DFT results

cubic perovskite BaMoO3; GGA-PBEsol; cell volume per atom 12.9 Å3/atom
Cd8Se7S in F-43m, temperature: 300, carriers: electrons, doping: 19; AMSET in r2SCAN with spin-orbit coupling; n-type carrier mobility at 300 K computed with AMSET 472 cm²/(V s); n-type Seebeck coefficient S (10¹⁹ cm⁻³, 300 K, AMSET) -78 uV/K; peak n-type thermoelectric power factor S²σ at 300 K from AMSET 5.1 μW/(cm K²)
NbTe5 in Cmcm; vdW-DF3-opt2; heat of formation -0.21 eV/atom
rhodium(III) oxide (Rh2O3) in Pbcn; GLLB-SC; calculated minimum direct gap minus fundamental gap from GLLB-SC 0.00 eV
Zr3TiN4 in R-3m, pair: Ti Zr; PET-MAD scaled to r2SCAN, in a cluster expansion on structures that the potential relaxed and DFT didn't; order–disorder Tc (MLIP cluster expansion, rescaled to DFT) 150 K; onset temperature of the fully disordered phase (DFT-scaled ML-potential cluster expansion) 160 K; antisite fraction at 1000 K (MLIP cluster expansion scaled to DFT) 75 %; E_ord (MLIP-CE, scaled to DFT) 5 meV atom⁻¹
Mg2CdZn2Te5 in C2, temperature: 300; r²SCAN; lattice contribution to the thermal conductivity at 300 K, maximized over direction (Boltzmann equation, r2SCAN functional) 6.66 W/mK; average lattice thermal conductivity κL at 300 K without isotope scattering (Boltzmann transport equation, r2SCAN) 6.51 W/mK; r2SCAN BTE 4ph share of heat-carrying phonon scattering at T = 300 K 16.2 %; phonon MFP at 50% of cumulative κL at 300 K from the Boltzmann transport equation with r2SCAN 204.9 nm; κph,a (300 K, r2SCAN BTE) 6.34 W/mK; lattice thermal conductivity along the b axis at 300 K (BTE, r2SCAN) 6.20 W/mK
Bi2In2Se5 in P3m1; G0W0@r2SCAN (with r2SCAN's spin-orbit coupling added); calculated G0W0+SOC direct band gap 0.43 eV; calculated energy of the minimum direct gap above Eg in G₀W₀ with SO coupling 0.00 eV
K2ThMo3O12 in C2/c; r²SCAN; heat of formation -2.57 eV/atom
AgIn3Sb2Te2 in P-4m2, temperature: 300, mass of: Ag, mass: 63.5; Boltzmann equation in r2SCAN+rVV10, with Ag's mass set to 63.5 (remark: without scattering by electrons); κl,avg (300 K, BTE, r2SCAN, mass of one element modified) 3.25 W/mK; r2SCAN Boltzmann-transport lattice thermal conductivity κl along the best-conducting direction at 300 K after mass substitution on one element 3.71 W/mK; smallest principal component of the lattice thermal conductivity tensor at 300 K from the Boltzmann transport equation with r²SCAN and a modified mass for one element 2.34 W/mK; lattice thermal conductivity anisotropy κ_max/κ_min at 300 K with one element's mass changed (BTE, r2SCAN) 1.58; direction-averaged κL at 300 K without isotope scattering (r2SCAN phonon BTE, modified atomic mass for one element) 3.26 W/mK; κph,a (300 K, r2SCAN BTE, modified mass for one atomic species) 3.71 W/mK
Mg5ZnO6 in C2/m; r²SCAN; volumetric mass density 4.18 g/cm^3; energy relative to the most stable decomposition products 15 meV atom⁻¹; atomisation energy per atom 4.99 eV/atom
magnesium carbonate (MgCO3) in R-3c, temperature: 300; Boltzmann equation in PET-OMat, on a structure that the potential relaxed and DFT didn't; Tr(κL)/3 at 300 K (BTE, ML interatomic potential) 14.77 W/mK; κL along the highest-κL direction (BTE, MLIP, 300 K) 14.86 W/mK; smallest principal value of the MLIP-based BTE lattice thermal conductivity tensor at 300 K 14.72 W/mK; ratio of largest to smallest principal lattice thermal conductivity at 300 K from the phonon Boltzmann equation with a machine-learnt potential 1.01; Tr(κL)/3 of the isotope-pure crystal at 300 K from the phonon Boltzmann equation with an ML interatomic potential 15.13 W/mK; avg. phonon linewidth/frequency (300 K, BTE, ML potential) 1.09 %; vs lab value: thermal conductivity = 5.82 W/(m K) (magnesite, 298 K, natural)
ZrVCl6 in P-31c; r2SCAN+D3; maximum on-site magnetic moment 2.38 Bohr magnetons; magnetization 0.00 T; ferromagnetic stabilization energy relative to the lowest competing magnetic order -1 meV per magnetic atom
hexagonal BaAl2O4 in P63; r2SCAN+rVV10; shear modulus G 43 GPa; elastic modulus 111 GPa
Sc3AlSi2 in Cmcm; r²SCAN; volumetric mass density 3.17 g/cm^3; energy relative to the most stable decomposition products 30 meV atom⁻¹; atomisation energy per atom 4.90 eV/atom; density of states at the Fermi level 0.55 per eV per atom
InGa2AlO6 in C2/c; HSEsol; net magnetic moment μ 0.00 Bohr magnetons per atom
Li3VS4 in P-43m; HSE; calculated direct gap Eg^dir 3.27 eV
Sr2MnSbO6 in I4/m; r²SCAN; shear modulus G 78 GPa; elastic modulus 199 GPa
Ga4SnSb2Se in I-4; r2SCAN+rVV10; heat of formation -0.21 eV/atom
KZn4P3 in R-3m; r2SCAN+rVV10; bulk modulus 59 GPa
chalcopyrite BeSnP2; r2SCAN+rVV10; κph,a (300 K, r2SCAN BTE) 36.40 W/mK; lattice thermal conductivity along the b axis at 300 K (BTE, r2SCAN) 36.40 W/mK; r2SCAN BTE lattice thermal conductivity along c at 300 K 32.51 W/mK; phonon MFP at 50% of cumulative κL at 300 K from the Boltzmann transport equation with r2SCAN 414.0 nm; average lattice thermal conductivity κL at 300 K without isotope scattering (Boltzmann transport equation, r2SCAN) 41.40 W/mK; r2SCAN BTE 4ph share of heat-carrying phonon scattering at T = 300 K 6.8 %
Mg3CdTe4 in P-43m; HSE; calculated direct gap Eg^dir 2.76 eV; vs lab value: Mg3CdTe4 (alloy, F-43m): band gap = 2.8 eV (film)
sodium ferrite (NaFeO2) in I-42d; r2SCAN+U; maximum on-site magnetic moment 3.70 Bohr magnetons; magnetization 0.00 T; ferromagnetic stabilization energy relative to the lowest competing magnetic order -281 meV per magnetic atom; vs lab value: NaFeO2 (R-3m): saturation moment per atom = 1.25 μB (in a saturating field, pulsed-field magnetization to 25 T); NaFeO2 (β, Pna21): ordered moment = 4.2 μB (for Fe, 290 K)
MgZn7O8 in P3m1; DD-RSH-CAM with spin-orbit coupling; calculated energy band gap 4.37 eV
Ta6Nb5(20-1) surface in C2/m; r2SCAN+rVV10; vacuum work function 4.08 eV